Crystal & Symmetry & System & experiment & Theory & Remark & Result \\
\hline
tetragonal Be$_{4}$NaAs$_{3}$ & P4/mmm, #123 & - & - & r2SCAN & - & calculated widest gap near the Fermi level 0.560 eV; calculated gap between filled and empty levels 0.560 eV \\
RaCd2As2 & P-3m1 & Si substituting for As, 16.7% Si & - & sX-LDA & - & calculated widest gap near the Fermi level 0.290 eV; calculated gap between filled and empty levels 0.000 eV \\
GaAlS3 & Pnma & neutral Al-on-Ga antisite, 40-atom cell & - & r2SCANh & - & calculated widest gap near the Fermi level 3.870 eV; calculated gap between filled and empty levels 3.870 eV \\
ZnMn3O7 & R-3 & Li substituting for Zn, 1 in 4 & - & HSE06 & not the ground state & calculated widest gap near the Fermi level 2.916 eV; calculated gap between filled and empty levels 0.189 eV; net spin moment of the cell 35 μB; largest spin moment on one atom 2.995 μB \\
orthorhombic strontium orthostannate & Cmce, #64 & point defect Pb$_{Sn}$, 1 in every 4 substituted & undoped Sr2SnO4 (Cmce): optical gap 4.6 eV (roughly, at an unstated temperature, by optical absorption) & DD-RSH-CAM & doubtful: the cells may differ in a second way, such as a distortion that only some of them made, so their differences needn't come from the stated change & calculated widest gap near the Fermi level 5.321 eV; calculated gap between filled and empty levels 5.321 eV \\
trigonal ThNa$_{2}$F$_{6}$ & P$\bar{3}$1m, #162 & - & - & HSE06 & - & calculated widest gap near the Fermi level 9.052 eV; calculated gap between filled and empty levels 9.052 eV \\
monoclinic Al$_{3}$Ga$_{3}$P$_{2}$As$_{4}$ & Pm, #6 & point defect Te$_{As}$ (site 4 of 4), 1 in every 8 substituted & - & HSE06 & - & calculated widest gap near the Fermi level 1.669 eV; calculated gap between filled and empty levels 0.000 eV \\
triclinic CsPH & P1, #1 & - & - & HSE06 & - & calculated widest gap near the Fermi level 2.732 eV; calculated gap between filled and empty levels 2.732 eV \\
orthorhombic MnCa$_{3}$N$_{3}$ & Cmcm, #63 & - & - & HSE06 & - & calculated widest gap near the Fermi level 1.524 eV; calculated gap between filled and empty levels 1.524 eV; largest spin moment on one atom 1.857 μB \\
orthorhombic Pb$_{4}$S$_{3}$Se & Pmmm, #47 & - & - & HSE06 & - & calculated widest gap near the Fermi level 0.908 eV; calculated gap between filled and empty levels 0.908 eV \\
tetragonal Zn$_{3}$Mg$_{4}$O$_{7}$ & I4/mmm, #139 & point defect Ag$_{Zn}$ (site 2 of 2), 6.67% Ag substitution & - & HISS & doubtful & calculated widest gap near the Fermi level 2.474 eV \\
tetragonal AgBaTeF & P4/nmm, #129 & point defect Zn$_{Ag}$, 1 in every 8 substituted & - & WC & - & calculated widest gap near the Fermi level 1.354 eV; calculated gap between filled and empty levels 0.000 eV \\
trigonal GaInSeTe & P3m1, #156 & - & - & HSE06+D3(BJ) & - & calculated widest gap near the Fermi level 0.594 eV; calculated gap between filled and empty levels 0.594 eV \\
ordered MoS0.5Se0.5Te & Pm & neutral vacant Te site (Va_Te) (site 1 of 2), 36-atom cell & - & DSH & - & calculated widest gap near the Fermi level 0.851 eV; calculated gap between filled and empty levels 0.851 eV \\
Cd3Zn2Se4Te & Imm2 & neutral Se vacancy (next to 3 Cd and 1 Zn), 30-atom cell & - & HSE06 & - & calculated widest gap near the Fermi level 1.719 eV; calculated gap between filled and empty levels 1.719 eV \\
PtCl2Br2 & P-1, no. 2 & Te(Br), 1 in 14 & - & PBEsol & - & calculated widest gap near the Fermi level 0.263 eV; calculated gap between filled and empty levels 0.094 eV \\
La6OsI10 & P-1 & neutral Os interstitial, 34-atom cell & - & HSE06 & - & calculated widest gap near the Fermi level 0.423 eV; calculated gap between filled and empty levels 0.423 eV; net spin moment of the cell 2 μB; largest spin moment on one atom 0.153 μB \\
rhombohedral Al$_{3}$Ga$_{5}$As$_{8}$ & R3m, #160 & - & - & HSE06 & - & calculated widest gap near the Fermi level 1.637 eV; calculated gap between filled and empty levels 1.637 eV \\
monoclinic Au$_{2}$Ba$_{4}$AsP & P2/m, #10 & point defect Si$_{P}$, 1 in every 4 substituted & - & HSE03 & doubtful & calculated widest gap near the Fermi level 0.631 eV; calculated gap between filled and empty levels 0.631 eV \\
lithium niobate-type zinc metagermanate & - & point defect P$_{O}$, 1 in every 24 substituted & - & HSE06 & - & calculated widest gap near the Fermi level 1.899 eV; calculated gap between filled and empty levels 1.899 eV; net spin moment of the cell 1 μB; largest spin moment on one atom 0.396 μB \\
monoclinic Zn$_{3}$HgTe$_{4}$ & Pm, #6 & neutral point defect V$_{Te}$ (site 3 of 4), calculated in a cell of 32 atoms & - & PBEsol & - & calculated widest gap near the Fermi level 0.907 eV; calculated gap between filled and empty levels 0.907 eV \\
tetragonal MnKRb$_{2}$F$_{6}$ & I4/m, #87 & point defect O$_{F}$ (4-fold site), 1 in every 18 substituted & - & HSE06 & - & calculated widest gap near the Fermi level 3.596 eV; calculated gap between filled and empty levels 3.596 eV; net spin moment of the cell 11 μB; largest spin moment on one atom 3.479 μB \\
rhombohedral SnSb$_{2}$Te$_{4}$ & R$\bar{3}$m, #166 & point defect Co$_{Sb}$, 1 in every 8 substituted & - & HSE06 & - & calculated widest gap near the Fermi level 0.542 eV; calculated gap between filled and empty levels 0.542 eV \\
stannite HgCu$_{2}$GeS$_{4}$ & I$\bar{4}$2m, #121 & - & HgCu2GeS4 (high-temperature orthorhombic, Pmn21): band gap 1.6 eV & HISS & - & calculated widest gap near the Fermi level 1.548 eV; calculated gap between filled and empty levels 1.548 eV \\
Mo4Se5Te3 & Pm & - & - & DD-r2SCANH & - & calculated widest gap near the Fermi level 1.153 eV; calculated gap between filled and empty levels 1.153 eV \\
trigonal silver fulminate (AgNCO) & R$\bar{3}$, #148 & - & - & LDA & - & calculated widest gap near the Fermi level 2.897 eV; calculated gap between filled and empty levels 2.897 eV \\
orthorhombic AgYBaTe$_{3}$ & Cmcm, #63 & - & - & LDA & - & calculated widest gap near the Fermi level 0.677 eV; calculated gap between filled and empty levels 0.677 eV \\
trigonal Sn$_{2}$TiZrSe$_{8}$ & P3m1, #156 & point defect Pb$_{Sn}$ (site 2 of 2), 1 in every 6 substituted & - & HSE06+D3(BJ) & - & calculated widest gap near the Fermi level 0.607 eV; calculated gap between filled and empty levels 0.607 eV \\
trigonal GaIn$_{7}$Te$_{3}$Se$_{5}$ & P3m1, #156 & neutral point defect V$_{Se}$ (site 2 of 5), calculated in a cell of 48 atoms & - & HISS & - & calculated widest gap near the Fermi level 0.887 eV; calculated gap between filled and empty levels 0.887 eV \\
tetragonal AuSr$_{8}$As$_{5}$ & I$\bar{4}$, #82 & - & - & PBEsol & - & calculated widest gap near the Fermi level 0.902 eV; calculated gap between filled and empty levels 0.902 eV \\
trigonal LuY$_{3}$La$_{2}$O$_{9}$ & P3m1, #156 & - & - & HSE06@PBE & - & calculated widest gap near the Fermi level 5.777 eV; calculated gap between filled and empty levels 5.777 eV \\
rhombohedral Mn$_{3}$Na$_{2}$Cl$_{8}$ & R$\bar{3}$m, #166 & - & - & HSE06 & - & calculated widest gap near the Fermi level 4.883 eV; calculated gap between filled and empty levels 4.883 eV; largest spin moment on one atom 4.581 μB \\